Computed values

- ordered In0.2Ga0.8P0.4As0.6 in #160, biaxial ε∥ = -2.4%, (0001) plane: r²SCAN+rVV10+SOC calculated smallest valence-to-conduction band gap at the same k-point 1.107 eV
- CdCu2SiO4 in #12: DFT (r2SCAN) calculated smallest valence-to-conduction band gap at the same k-point 1.530 eV
- V2MgO6 in #12: ωB97X calculated smallest valence-to-conduction band gap at the same k-point 9.681 eV
- ZnBe6S2Se5 in #160: MS-PBEl calculated smallest valence-to-conduction band gap at the same k-point 3.226 eV
- CdBaPH in #186: HISS calculated smallest valence-to-conduction band gap at the same k-point 2.455 eV
- Ga3SiCN3 in #6: DFT (PBEsol) calculated smallest valence-to-conduction band gap at the same k-point 2.544 eV
- YAcRb2S4 in #10, lattice fixed to that of Rb2AcYSe4: TPSSh calculated smallest valence-to-conduction band gap at the same k-point 3.455 eV
- AlGa5N6 in #21: DFT (PBEsol) calculated smallest valence-to-conduction band gap at the same k-point 2.072 eV
- MgS in #186: hybrid DFT (HSE06) calculated smallest valence-to-conduction band gap at the same k-point 4.531 eV
- ordered Ca2SiSe3.5S0.5 in #6, biaxial ε∥ = +1.6%, (100) plane: PBEsol0 calculated smallest valence-to-conduction band gap at the same k-point 4.020 eV
- CuScS2 in I-42d, +3.38% shear strain between [001] and [110]: WC calculated smallest valence-to-conduction band gap at the same k-point 1.326 eV [measured: unstrained CuScS2 (P3m1): smallest direct gap = 2.3 eV (optical absorption)]
- WMgS4 in #13, -4.5% (100) biaxial strain, out-of-plane dimension fixed: DFT (r2SCAN) (remark: doubtful: the gap is so narrow that the bands may be crossed or inverted) calculated smallest valence-to-conduction band gap at the same k-point 0.140 eV
- ordered Mg0.4Cd0.2Hg0.2Zn0.2Te in #8: hybrid DFT (HSE06) calculated smallest valence-to-conduction band gap at the same k-point 1.910 eV
- 4H-SiC in #186, +1.5% shear deformation between [0001] and [1-100]: rSCAN calculated smallest valence-to-conduction band gap at the same k-point 3.788 eV [measured: unstrained SiC (cubic, F-43m): smallest direct gap = 6.0 eV (300 K)]
- SnS2 in #137: rev-vdW-DF2 calculated smallest valence-to-conduction band gap at the same k-point 0.781 eV [measured: SnS2 (CdI2 type, P-3m1): smallest direct gap = 2.88 eV (single crystal, forbidden direct transitions, optical absorption)]
- TiSi2C3 in #156: GW (G₀W₀@PBEsol) calculated smallest valence-to-conduction band gap at the same k-point 1.866 eV
- ZrS2 in #166, +3% (0001) biaxial strain, out-of-plane dimension fixed: r²SCAN0 calculated smallest valence-to-conduction band gap at the same k-point 3.259 eV
- Pb2CdS2Se in P-3m1, at 1 GPa: hybrid DFT (HSE06) calculated smallest valence-to-conduction band gap at the same k-point 1.275 eV
- ordered K0.5Rb1.5PtH2 in #115, uniaxial strain ε = -2.4% along [100]: hybrid DFT (HSE06) calculated smallest valence-to-conduction band gap at the same k-point 2.856 eV
- Cd2RbBO3Br2 in #155: r²SCAN+D4 calculated smallest valence-to-conduction band gap at the same k-point 3.724 eV
- VPO5 in #129: MN12-SX calculated smallest valence-to-conduction band gap at the same k-point 3.663 eV
- BaLiP in #194: GW (G₀W₀@HSE06) calculated smallest valence-to-conduction band gap at the same k-point 2.003 eV
- chalcopyrite SnZnAs2: hybrid DFT (HSE06) calculated smallest valence-to-conduction band gap at the same k-point 0.698 eV [measured: band gap = 0.7 eV]
- Ge2Bi2S2Te3 in #160: rVV10 calculated smallest valence-to-conduction band gap at the same k-point 0.537 eV